Simulation summary

PET-OMat-S (machine-learned potential) gives yttrium fluoride (YF₃) (Pm3̄m) (geometry optimized from trigonal R32) a cell volume per atom of 20.9 Å^3/atom. In the lab, YF3 (Pnma) shows a volume of 11.96 Å³/atom (diffraction).

r2SCAN+SOC predicts that ordered Sn₀.₅Ge₀.₂₅Si₀.₂₅ (P4̄m2) (P = 6 GPa) has a cell volume per atom of 25.8 Å^3/atom.

MACE-MPA-0 (machine-learned potential) gives germanium dioxide (GeO₂) (P6₃/mmc) a cell volume per atom of 21.4 Å^3/atom. Experimentally, GeO2 (P42/mnm) has a volume of 9.20 Å³/atom (diffraction).

MACE-MPA-0+D3(BJ) (machine-learned potential) gives ordered Zr₀.₅Hf₀.₅O₂ (I4̄m2) a cell volume per atom of 14.4 Å^3/atom.

DFT-PBEsol predicts that Fe3Co10Pt (P3m1) (-2% biaxial strain in the (0001) plane) has a cell volume per atom of 10.7 Å^3/atom.

MACE-MPA-0 (machine-learned potential) gives Mo₂TaW₅ (Pm) (ε_biax = -1% in the (010) plane) a cell volume per atom of 16.1 Å^3/atom.

AM05 gives rutile TiO2 (P42/mnm) a cell volume per atom of 10.4 Å^3/atom. As measured, it has a volume of 10.41 Å³/atom (diffraction).

DFT-PBE gives ordered Hf₀.₆Zr₀.₄N (C2/m) (uniaxial strain ∥ [100]: -1%) a cell volume per atom of 11.8 Å^3/atom.

MACE-MPA-0 (machine-learned potential) predicts that bcc antimony has a cell volume per atom of 26.8 Å^3/atom. When Sb (R-3m) is measured, the volume is 30.20 Å³/atom (diffraction).

PET-OMat-S (machine-learned potential) gives silicon carbide (SiC) (P6̄m2) a cell volume per atom of 9.1 Å^3/atom. When SiC (R3m) is measured, the volume is 10.33 Å³/atom (diffraction).

DFT-PBEsol gives BaGe₃O₉Sn (P6̄c2) (ε_biax = +2.4% in the (101̄0) plane) a cell volume per atom of 15.7 Å^3/atom. Experimentally, unstrained BaGe3O9Sn (P-6c2) has a volume of 15.04 Å³/atom (diffraction).

MACE-MPA-0 (machine-learned potential) gives Ag₃Au₃Sn₂ (Amm2) a cell volume per atom of 19.6 Å^3/atom.